compound  symmetry  observed  functional  remark  result
CsPbI2Br  Pnma  -  optB88-vdW  -  lattice constant a 9.080 Å; lattice constant b 11.685 Å; lattice constant c 8.483 Å
1T-VSe2  P-3m1  -  vdW-DF-cx  -  spin moment of V 0.34 μB
alpha-Mn2O3  Pbca  formation enthalpy = -958 kJ/mol, or -1.99 eV/atom (orthorhombic)  r2SCAN0  -  energy of formation -2.06 eV per atom
zincblende BP  F-43m  highest zone-centre phonon = 794 cm⁻¹ (zinc blende, 300 K, Raman scattering)  optB88-vdW  without LO-TO splitting  top optical phonon 795 cm⁻¹
β-AgI  -  formation enthalpy = -62 kJ/mol (at 298 K, from a thermochemical table)  r2SCAN  -  energy of formation -0.31 eV per atom
beta-KBH4  -  volume = 12.01 Å³/atom (diffraction)  r2SCAN+rVV10  -  volume 11.6 Å³ per atom
yellow-phase CsSnI3  -  -  revPBE  -  energy of formation -0.95 eV per atom
antiferroelectric orthorhombic PbHfO3  -  -  r2SCAN  -  elastic constant C33 261 GPa; elastic constant C44 77.9 GPa; elastic constant C66 85.5 GPa